Simulation summary

YbMg2Bi2 in P-3m1, no. 164 | r²SCAN+rVV10 (remark: 4f levels left out) | calculated smallest valence-to-conduction band gap at the same k-point 0.898 eV [observed: band gap = 0.2 eV (powder, thermal gap from Arrhenius fit of intrinsic resistivity)]